First-principles data

Crystal  Symmetry  System  Method  Remark  Result  observed
hexagonal In₅AsSe₉  P6₃cm, no. 185  -  r²SCAN+rVV10  -  volume per atom 25.4 Å3/atom  -
monoclinic GaAlO3  C2/m  temperature: 300  Boltzmann equation in the hybrid HSE06  -  average κ_L at room temperature (HSE06, BTE) 25.66 W/mK; lowest principal lattice thermal conductivity κ_lat at room temperature with the HSE06 hybrid functional 19.4 W/mK; max-to-min anisotropy ratio of the phonon thermal conductivity at room temperature from HSE06 BTE calculations 1.79; HSE06 mean relative line width of the phonon modes at room temperature from the Peierls-Boltzmann equation 0.95 %; proportion of lattice thermal conductivity due to interband phonon tunnelling at room temperature (Boltzmann transport, HSE06) 1.12 %  -
monoclinic Mg₄Ti₅N₉  C2/m, no. 12  (103̄)-oriented surface  r²SCAN  -  vacuum work function 3.04 eV  -
orthorhombic SnAsP  Pbam, no. 55  -  r²SCAN+rVV10  -  maximum zone-center phonon frequency without the nonanalytic correction 337 cm-1; position of the strongest IR band 308 cm-1; strongest IR peak intensity normalized to the sum of all IR intensities 46 %; integrated molar absorption coefficient of the strongest IR line 240 km/mol per formula unit; total IR intensity per unit volume 6.82 km/mol per Å³  -
triclinic TaNbO₂I₄  P1, no. 1  -  r²SCAN+D4  -  bulk modulus K 33 GPa  -
HfZr2As2Te2  R-3m  -  r²SCAN  -  spin polarization of the current (negative for minority spin) 0.00 %; ħω_p (minimum over directions) 1.22 eV; highest Drude plasma frequency along any direction 3.64 eV; resistivity scaling figure of merit ρ_0 × λ 27.3 10⁻¹⁶ Ω m²; ρ × λ (best axis) 19.4 10⁻¹⁶ Ω m²; ρλ figure of merit along the least favorable axis 143.8 10⁻¹⁶ Ω m²  -
monoclinic NiV₂O₆  P2₁/c, no. 14  -  r²SCAN  -  highest magnetic moment on any atom 1.55 Bohr magnetons; saturation magnetic polarisation J_s 0.00 T; energy of the lowest non-ferromagnetic order relative to the ferromagnetic state -8 meV per magnetic atom  -
monoclinic ThHf₂O₆  C2/m, no. 12  -  PBE0  -  optical permittivity ε_opt 3.78; frequency of the softest optical mode at the Brillouin-zone center 96 cm-1; wavenumber of the highest vibrational mode at the Brillouin zone center with TO–LO splitting 735 cm-1  -
rhombohedral CaYbSe₂  R3̄m, no. 166  -  HSE06  -  computed band gap E_g 1.56 eV  -
monoclinic ordered Sn₀.₅Ge₀.₅S  P2₁, no. 4  (102̄)-oriented surface  r²SCAN+rVV10  -  γ_surf 0.38 J/m^2  -
Be(OH)2  P212121  -  HSE06  -  computed band gap E_g 7.23 eV  -
orthorhombic Sr₄CrTiV₂O₁₂  Cmmm, no. 65  -  r²SCAN+U  -  bulk modulus K 185 GPa  -
cubic CaY₃BiSe₃  Pm3̄m, no. 221  -  r²SCAN+rVV10  -  smallest principal plasma frequency ħω_p 4.23 eV; intermediate-to-maximum principal plasma frequency ratio 1; solar absorptance of a flat surface 57 %; visible light transmittance of a film 200 nm thick 9 %; localised surface plasmon Q factor (−ε_1/ε_2) for 555 nm light 0.00; spectral reflectance at 555 nm 14 %  -
tetragonal NpWO₆  P4/nmm, no. 129  -  r²SCAN+U  without LO-TO splitting  top zone-centre optical mode 996 cm-1  -
tetragonal IrVO₄  I4₁md, no. 109  -  r²SCAN+U  -  volume per atom 10.3 Å3/atom  -
tetragonal Ni₁₅Zn₄As  P4/mmm, no. 123  (103)-oriented surface  r²SCAN  -  γ_surf 2.22 J/m^2  -
ScSbTe3  R3m  -  r²SCAN  -  bulk modulus K 25 GPa  -
trirutile Ta₂VO₆  -  -  HSEsol  -  highest magnetic moment on any atom 2.13 Bohr magnetons; saturation magnetic polarisation J_s 0.00 T; energy of the lowest non-ferromagnetic order relative to the ferromagnetic state -10 meV per magnetic atom  -
trigonal GeSbTe  P3m1, no. 156  (011̄2)-oriented surface  r²SCAN+rVV10  -  γ_surf 0.42 J/m^2  -
cubic LuAuSn  F4̄3m, no. 216  temperature: 300  Boltzmann equation in PET-MAD, on a structure that the potential relaxed and DFT didn't  -  MLIP-BTE fraction of phonon thermal conductivity arising from intermode tunneling at room temperature 0.90 %; four-phonon scattering fraction for heat-carrying phonons at room temperature (BTE, MLIP) 6.5 %; Λ at κ_cum/κ_L = 0.5 (MLP-based phonon BTE, 300 K) 69.7 nm; aa component of the lattice thermal conductivity tensor at room temperature (phonon Boltzmann equation, ML interatomic potential) 7.18 W/mK; MLIP-based phonon thermal conductivity in the b direction at room temperature from Boltzmann transport theory 7.18 W/mK; c-axis phonon thermal conductivity κ_ph at room temperature (Boltzmann transport equation, MLFF) 7.18 W/mK  thermal conductivity 9 W/(m K) (polycrystal, 300 K, less the electrons' part, flash diffusivity with Dulong-Petit heat capacity)
monoclinic CdSiO₃  C2/c, no. 15  wavelength: 248, thickness: 2000, diameter: 80, bias: 5, gap: HSE06, bands: semilocal  AMSET (on r²SCAN's bands)  -  electron mobility (μ_e) in the PD 36.2 cm² V⁻¹ s⁻¹; photodiode hole mobility μ_h 1.3 cm² V⁻¹ s⁻¹  -
orthorhombic Lu₂CrTh₃O₁₂  Cmmm, no. 65  -  Slack's formula on r²SCAN's elastic constants  -  Slack-model lattice thermal conductivity κ_L at room temperature 1.5 W/mK  -
rhombohedral Ti₂AlC  R3̄m, no. 166  -  r²SCAN  -  formation energy from the elements -0.74 eV/atom  -
CaB₂O₄(I)  -  temperature: 300  Boltzmann equation in PET-MAD, on a structure that the potential relaxed and DFT didn't  -  orientationally averaged κ_ph at room temperature from the BTE with MLIP force constants 4.39 W/mK; lattice thermal conductivity along the most conductive direction at room temperature from the Boltzmann transport equation with a machine-learned potential 8.39 W/mK; phonon thermal conductivity κ_ph in the direction where it is lowest, from the Boltzmann equation with an ML potential at room temperature 2.12 W/mK; highest-to-lowest directional ratio of lattice thermal conductivity κ_l at room temperature obtained by solving the BTE with a machine learning potential (MLP) 3.96; mean phonon thermal conductivity κ_ph at room temperature for isotopically pure material (Boltzmann transport, machine-learned force field) 4.59 W/mK; average phonon broadening relative to mode frequency at room temperature from the BTE with a machine-learning force field 3.70 %  -